In$_{3}$GaN$_{4}$ in P3m1, no. 156 | r²SCAN | unit cell dimension a: 3.455 Å | cell parameter along the c axis: 11.25 Å | crystallographic density D$_{x}$: 6.715 g cm⁻³ | average nearest-neighbor distance ⟨d$_{NN}$⟩: 2.074 Å
Ir2Si in Fm-3m | r²SCAN | unit cell dimension a: 5.610 Å | crystallographic density D$_{x}$: 15.52 g cm⁻³ | average nearest-neighbor distance ⟨d$_{NN}$⟩: 2.429 Å [observed: Ir2Si (Pnma): density 17.066 g/cm³ (X-ray)]
GaAlTe$_{2}$ in P$\bar{6}$m2, no. 187 | HSE06+D3 | unit cell dimension a: 4.074 Å | cell parameter along the c axis: 17.41 Å | crystallographic density D$_{x}$: 4.669 g cm⁻³ | average nearest-neighbor distance ⟨d$_{NN}$⟩: 2.584 Å
epsilon-indium(II) selenide, +0.5% uniaxial strain along [11-20] | r2SCAN+D3(BJ) | unit cell dimension a: 4.023 Å | cell parameter along the c axis: 16.85 Å | crystallographic density D$_{x}$: 5.431 g cm⁻³ | average nearest-neighbor distance ⟨d$_{NN}$⟩: 2.643 Å | min. In–1NN distance: 2.643 Å | longest In bond length in the first coordination shell: 2.786 Å [observed: unstrained InSe (P-6m2): a = 4.005, c = 16.64 Å (X-ray diffraction); unstrained InSe (phase not stated): density 5560 kg/m³]
Sr$_{2}$YAgSe$_{4}$ in P2/m, no. 10 | r²SCAN | unit cell dimension a: 7.333 Å | b lattice parameter: 4.276 Å | cell parameter along the c axis: 7.411 Å | crystallographic density D$_{x}$: 5.224 g cm⁻³ | average nearest-neighbor distance ⟨d$_{NN}$⟩: 2.947 Å | angle between the a and c axes of the conventional cell: 109.8 °
Sc$_{2}$IrAg in Immm, no. 71 | r²SCAN | unit cell dimension a: 4.669 Å | b lattice parameter: 4.673 Å | cell parameter along the c axis: 6.584 Å | crystallographic density D$_{x}$: 9.015 g cm⁻³ | average nearest-neighbor distance ⟨d$_{NN}$⟩: 2.857 Å | average distance from Ag to its 8 nearest neighbors: 2.857 Å
Zn2PN3 in Cmc21, -1% uniaxial strain along [100] | r²SCAN | unit cell dimension a: 9.235 Å | b lattice parameter: 5.466 Å | cell parameter along the c axis: 4.940 Å | crystallographic density D$_{x}$: 5.427 g cm⁻³ | average nearest-neighbor distance ⟨d$_{NN}$⟩: 1.752 Å | min. P–1NN distance: 1.611 Å [observed: Zn2PN3 (Cmc21): a = 9.378, b = 5.477, c = 4.924 Å (powder X-ray diffraction, on the paper's own axes)]
double perovskite barium manganese tungstate | HSE06 (remark: not the ground state) | unit cell dimension a: 8.203 Å | crystallographic density D$_{x}$: 7.333 g cm⁻³ | average nearest-neighbor distance ⟨d$_{NN}$⟩: 2.142 Å | average distance from Ba to its 12 nearest neighbors: 2.903 Å [observed: a = 8.203 Å (X-ray powder diffraction)]